Calculated properties

CsRbLiSb (No. 11) was studied in HSE, where its calculated band gap E_g equals 1.58 eV. V2Co3 (No. 63) was studied in HSE03, where its calculated band gap E_g equals 0.00 eV. wolframite-type gallium orthotantalate (No. 13) was studied in mBJ, where its calculated band gap E_g equals 5.08 eV. When GaTaO4 (P2/c) is measured, the band gap is 4.61 eV (powder, diffuse reflectance). CoAg (R-3m) (at 6 GPa) was studied in HSE, where its calculated band gap E_g equals 0.00 eV.